Compound  Space group  System  measured  Functional  Mean atomic volume [A^3/atom]
HfVSi<sub>4</sub>  Amm2  -  -  SevenNet-0 (machine-learned potential)  15
ZrSi<sub>2</sub>O<sub>6</sub>  C222  -  -  PET-OMat-S (machine-learned potential)  17
TaWCo<sub>6</sub>  P-6m2  without spin polarization  -  DFT (PBE)  12
KInP<sub>2</sub>S<sub>7</sub>  C2  -  volume = 24.74 Å³/atom (diffraction)  DFT (PBEsol)  25